First-principles data

In experiments on Ta3Sb (Pm-3n), the volume is 18.24 Å³/atom (diffraction). We ran GGA-PBEsol on Ta3Sb (Pm-3n) and found that its volume is 18.0 Å³/atom.
As measured, MgO (Fm-3m) has a band gap of 7.8 eV (direct). We ran GW (G0W0 from PBEsol) on MgO (Fm-3m) and found that its calculated band gap is 7.18 eV.
In experiments on PbS (Fm-3m), the shear modulus is 33 GPa (cubic, 293 K, polycrystal average from single-crystal data), the Young's modulus is 83.3 GPa (galena), the C11 is 127 GPa (rock salt, 300 K), the C12 is 29.8 GPa (galena, single crystal, 298 K) and the C44 is 25 GPa (single crystal). When galena (PbS) (No. 225) is calculated with PET-OMAD-S (machine-learned potential), the shear modulus (Hill average) is 25.23 GPa, the Young's modulus (Hill average) is 65.36 GPa, the elastic constant C11 is 136.2 GPa, the elastic constant C12 is 11.69 GPa, the elastic constant C44 is 12.34 GPa and the highest zone-centre vibration of the computed cell is 105.6 cm⁻¹.
When Pd2In3 (P-3m1) is measured, the formation enthalpy is -285 kJ/mol (at 300 K, by direct drop calorimetry). When Pd2In3 (No. 164) is calculated with GGA-PBEsol, the formation energy is -0.50 eV/atom.